DFT results

Within HISS, neutral Si_Sn in SnSi4 (Cm, no. 8) (supercell of 30 atoms) is found to have a calculated largest E_g near the Fermi energy of 0.942 eV and a calculated HOMO-LUMO energy gap ΔE_HL of 0.942 eV.
Within DFT-LDA, Sb_As in Tl2CuAsO4 (P2_1, no. 4) (1 out of 4) is found to have a calculated largest E_g near the Fermi energy of 1.734 eV and a calculated HOMO-LUMO energy gap ΔE_HL of 1.734 eV.
A neutral Hf vacancy (site 1 of 2) in a sheet of Hf3PtS8 (36-atom cell) was studied in HISS, where its calculated largest E_g near the Fermi energy equals 1.046 eV and its maximum spin magnetic moment on a single atom equals 0.521 μB.
Within DFT-LDA, LaSAt (R-3m, no. 166) is found to have a calculated largest E_g near the Fermi energy of 2.165 eV and a calculated HOMO-LUMO energy gap ΔE_HL of 2.165 eV.
As_S (site 5 of 5) in Hf2Zr2S5Se3 (P3m1, no. 156) (1 out of 15) was studied in HSE06+D3(BJ), where its calculated largest E_g near the Fermi energy equals 0.688 eV and its calculated HOMO-LUMO energy gap ΔE_HL equals 0.000 eV.
Br_C (site 3 of 4) in 8H-carborundum (doped with 3.12% bromine) was studied in r²SCAN, where its calculated largest E_g near the Fermi energy equals 1.432 eV and its calculated HOMO-LUMO energy gap ΔE_HL equals 0.000 eV. As measured, undoped SiC (8-layer polytype, P63mc) has a band gap of 2.8 eV (optical).
Sb_S (site 1 of 3) in Li3PS4 (lithium tetrathiophosphate) (Pmn2_1, no. 31) (1 out of 16) was studied in DD-r2SCANH, where its calculated largest E_g near the Fermi energy equals 2.601 eV, its calculated HOMO-LUMO energy gap ΔE_HL equals 2.601 eV, its total spin moment per cell equals 1 μB and its maximum spin magnetic moment on a single atom equals 0.556 μB.
Within DD-RSH-CAM, orthorhombic potassium metaniobate is found to have a calculated largest E_g near the Fermi energy of 4.436 eV and a calculated HOMO-LUMO energy gap ΔE_HL of 4.436 eV.
Ba2OsHO6 (Cm) was studied in r²SCAN (remark: not the ground state), where its calculated largest E_g near the Fermi energy equals 1.017 eV and its calculated HOMO-LUMO energy gap ΔE_HL equals 0.203 eV.
Hf2TiSiO8 (Cmm2, no. 35) was studied in HSE, where its calculated largest E_g near the Fermi energy equals 3.687 eV and its calculated HOMO-LUMO energy gap ΔE_HL equals 3.687 eV.
P_N (next to 2 In, 2 Sc and 2 Y) in YSc4In3N8 (C2/m, no. 12) (1 out of 16) was studied in GGA-PBEsol, where its calculated largest E_g near the Fermi energy equals 0.403 eV and its calculated HOMO-LUMO energy gap ΔE_HL equals 0.403 eV.
Within r2SCAN+D3(BJ), W_Ti in Sn2TiO4 (P4_2/mbc, no. 135) (1 out of 4) (remark: doubtful) is found to have a calculated largest E_g near the Fermi energy of 0.654 eV. Measurements on undoped Sn2TiO4 (P42/mbc) find a band gap of 1.5 eV (powder, surface photovoltage spectroscopy).